Computed values

NbP2 (niobium diphosphide) (space group No. 12), +1% (001) biaxial strain
functional: r2SCAN+D3(BJ)
volume: 16.0 Å³/atom

lithium niobate-type magnesium titanium trioxide, -0.5% axial strain in the [0001] direction
functional: SCAN
volume: 10.1 Å³/atom
experiment: unstrained MgTiO3 (R-3): volume 10.25 Å³/atom (diffraction)

Cu3Ni (space group No. 123)
functional: PET-OMat-S (machine-learned potential)
volume: 11.5 Å³/atom

TaGa2 (space group P4/mmm)
functional: vdW-DF3-opt2
volume: 20.3 Å³/atom

Au4CuSi (space group No. 123)
functional: HSE06
volume: 17.8 Å³/atom

BaO8Si2Sr2Zn (space group No. 164), -0.75% (11-20) biaxial strain
functional: rigid-ion Morse (force field)
volume: 13.3 Å³/atom

Pt (platinum) (space group No. 194)
functional: optB88-vdW
volume: 15.9 Å³/atom
experiment: Pt (Fm-3m): volume 15.09 Å³/atom (diffraction)

Cu2LiS4Sb (space group No. 82)
functional: optB86b-vdW
volume: 20.1 Å³/atom

Ge7Pb3 (space group No. 160)
functional: r2SCAN+rVV10
volume: 27.1 Å³/atom

BaSi (barium monosilicide) (space group No. 62)
functional: r2SCAN+SOC
volume: 31.3 Å³/atom
experiment: BaSi (Cmcm): volume 30.97 Å³/atom (diffraction)

Ca2O8Sn3 (space group No. 12), -1% axial strain in the [010] direction
functional: PBEsol
volume: 13.8 Å³/atom

Y6SnSiC2 (space group Fm-3m)
functional: PBEsol
volume: 22.0 Å³/atom

PdPtSn4 (space group No. 123)
functional: MACE-MPA-0 (machine-learned potential)
volume: 23.7 Å³/atom

In2K2PbSn (space group No. 99)
functional: r2SCAN+rVV10
volume: 33.3 Å³/atom

CsKLi2ZrTe4 (space group P2)
functional: HSE06
volume: 37.4 Å³/atom

LuSbO3 (space group R3m)
functional: MACE-MPA-0 (machine-learned potential)
volume: 17.1 Å³/atom

CGa2Ti6 (space group No. 123), +2% axial strain in the [001] direction
functional: r2SCAN
volume: 15.2 Å³/atom

Bi2Ca2CsRb (space group No. 99)
functional: PET-MAD-S 1.6 (machine-learned potential)
volume: 44.2 Å³/atom

CuGaC4P2N2 (space group Cmm2)
functional: PBEsol
volume: 23.8 Å³/atom

AgCuF6 (space group R-3), -1.2% biaxial strain in the (11-20) plane
functional: PBEsol
volume: 13.2 Å³/atom

WO3 (tungstia) (space group No. 204)
functional: PET-OMAD-S (machine-learned potential)
volume: 13.3 Å³/atom
experiment: WO3 (P21/c): volume 13.22 Å³/atom (diffraction)

BaSnTe2 (space group R-3m)
functional: mBEEF
volume: 38.4 Å³/atom

Ca2PbSn3Te6 (space group No. 5)
functional: r2SCAN
volume: 33.1 Å³/atom

N2Sc3Sn2Ti (space group No. 156)
functional: MS2
volume: 16.2 Å³/atom